Compound, Space group, System, Method, Remark, Result, observed
rock-salt PbTe, -, -, SCAN, -, V/N 34.1 A^3/atom, volume = 33.73 Å³/atom (diffraction)
tetragonal SnNbSr2O6, "P4/mmm, #123", at 12 gigapascals, r²SCAN+rVV10, -, DOS at EF 0.332 states/eV per atom, -
Cu2ClI, R-3m, -, PBEsol+D3(BJ), doubtful, DOS near EF (about ±0.2 eV) 0.100 states/eV per atom, -
hexagonal CoCsCl3, "P6_3/mmc, #194", nonmagnetic calculation, DFT-PBE, -, DOS near EF (about ±0.2 eV) 1.242 states/eV per atom; ΔE vs. the FM-initialized calculation 687.3 meV per Co atom, -
hexagonal InMo3Se3, "P6_3/m, #176", under biaxial strain of -2% in the (0001) plane, DFT-PBEsol, -, unit-cell parameter a 8.570 Å; lattice parameter c 4.500 Å; density 7.421 g/cc; nearest-neighbor distance averaged over all atoms 2.674 Å; minimum first-shell coordination distance d_min of Mo 2.580 Å; largest Mo–ligand distance in the first coordination shell 2.720 Å, unstrained InMo3Se3 (P63/m): a = 8.851 Å
trigonal SnW3SSe7, "P3m1, #156", under biaxial strain of -1.6% in the (0001) plane, DFT (LDA), -, DOS near EF (about ±0.4 eV) 0.174 states/eV per atom, -
zinc-blende AlP, F-43m, -, GLLB-SC, -, theoretical electronic band gap 2.83 eV, "band gap = 2.45 eV (300 K, indirect)"
rhombohedral NbZrN2, "R-3m, #166", -, DFT-PBEsol, -, DOS near EF (about ±0.4 eV) 0.356 states/eV per atom, -
hexagonal Pb3Pt4Si3, "P-6m2, #187", -, vdW-DF-C09, -, DOS near EF (about ±0.2 eV) 0.453 states/eV per atom, -
monoclinic ZrSSe, "C2/m, #12", -0.75% uniaxial strain parallel to [010], GFN1-xTB (tight binding), doubtful: it relaxed to a cell whose proportions differ from the given one's by over 8%; without LO-TO splitting, highest Γ-point phonon frequency 277 cm-1, -
CsCl-type MgAu, -, +3.6% uniaxial strain parallel to [001], revPBE+D3(BJ), -, V/N 16.7 A^3/atom, unstrained MgAu (Pm-3m): volume = 17.48 Å³/atom (diffraction)
orthorhombic Li2GeS3, "Cmc2_1, #36", -, MACE-MPA-0+D3(BJ) (machine-learned potential), -, lowest zone-center optical phonon frequency (negative if imaginary) 68.03 cm-1, -
trigonal PtMnS2, "P-3m1, #164", -, SevenNet-l3i5 (machine-learned potential), not the ground state, highest zone-center phonon frequency of the computed cell 313.4 cm-1, -
rhombohedral In5AsSb4, "R3m, #160", -, DFT-PBEsol, doubtful, DOS near EF (about ±0.2 eV) 0.034 states/eV per atom, -
CoAl, Pm-3m, on the lattice of RuAl, DFT (r2SCAN), -, compression modulus 64 GPa, unstrained CoAl (Pm-3m): bulk modulus = 162 GPa
C15 Al2Sc, "Fd-3m, #227", under biaxial strain of +3% in the (001) plane, DFT (r2SCAN), -, lowest zone-center optical phonon frequency (negative if imaginary) 157.6 cm-1, -
trigonal V2N, "P-31m, #162", in the unit cell of Nb2N, r²SCAN+rVV10, -, DOS near EF (about ±0.2 eV) 0.906 states/eV per atom, -
InPO4, Pnma, -, PBE0@PBE, -, theoretical electronic band gap 5.61 eV, InPO4 (Cmcm): band gap = 3.8 eV
orthorhombic Hf2SrSnO6, "Amm2, #38", -, DFT-PBE, -, theoretical electronic band gap 3.43 eV, -
tetragonal TiMgO3, "P4mm, #99", in the unit cell of MgHfO3, DFT (LDA), -, static dielectric constant 15.6, "unstrained TiMgO3 (R-3): static permittivity = 17 (ceramic, at 5 GHz)"
LaBiGa2O6, P4/mmm, at 2.5 GPa, DFT-PBE, -, V/N 11.8 A^3/atom, -
hexagonal CdTe, -, -, HSE06@PBE, -, theoretical electronic band gap 1.50 eV, "CdTe (P63mc): band gap = 1.47 eV (film, UV-Vis absorption)"
ScInN2, P4/mmm, -, SevenNet-0 (machine-learned potential), -, modulus of rigidity (Hill average) 91.71 GPa; E_VRH 236.1 GPa; elastic constant C11 314.2 GPa; elastic constant C12 94.52 GPa; elastic constant C13 136.7 GPa; elastic constant C33 299.1 GPa, -
tetragonal ZrGeO4, "I-4m2, #119", -, DFT-PBE, -, V/N 12.8 A^3/atom, ZrGeO4 (I41/a): volume = 10.41 Å³/atom (diffraction)
trigonal BAlAsSb, "P3m1, #156", -, PET-OMat-S (machine-learned potential), -, formation energy from the elements 0.33 eV/atom, -
trigonal AlGaAsSb, "P3m1, #156", -, DFT-PBEsol, -, unit-cell parameter a 4.160 Å; lattice parameter c 6.865 Å; density 4.734 g/cc; nearest-neighbor distance averaged over all atoms 2.516 Å; minimum first-shell coordination distance d_min of Al 2.513 Å; largest Al–ligand distance in the first coordination shell 2.670 Å, -
rhombohedral FeBi2ScO6, "R3, #146", under biaxial strain of +1% in the (0001) plane, CHGNet 0.3.0 (machine-learned potential), -, V/N 13.6 A^3/atom, -
monoclinic Ga2ScB3N6, "Cm, #8", -, DFT-PBEsol, -, formation energy from the elements -0.70 eV/atom, -
tetragonal VTaC2, "P4/mmm, #123", -, DFT-PBE, -, density 10.35 g/cc; nearest-neighbor distance averaged over all atoms 2.166 Å; unit-cell parameter a 3.078 Å; lattice parameter c 4.332 Å; V-site bond length averaged over the 6 nearest neighbours 2.173 Å, -
MoSTe, P-3m1, -3% biaxial strain in the (0001) plane, PBE+D3(BJ), -, unit-cell parameter a 3.219 Å; lattice parameter c 13.10 Å; density 7.222 g/cc; nearest-neighbor distance averaged over all atoms 2.497 Å; minimum first-shell coordination distance d_min of S 2.396 Å; largest S–ligand distance in the first coordination shell 2.396 Å, -
HfZrTi2N4, Pmmm, -, DFT-PBE, -, formation energy from the elements -1.70 eV/atom, -
cubic YAgCs2Cl6, "Fm-3m, #225", +4.5% uniaxial strain parallel to [001], PET-MAD-S 1.6 (machine-learned potential), -, strain energy per atom 5.615 meV per atom; uniaxial stress (tension positive) 1.240 GPa, -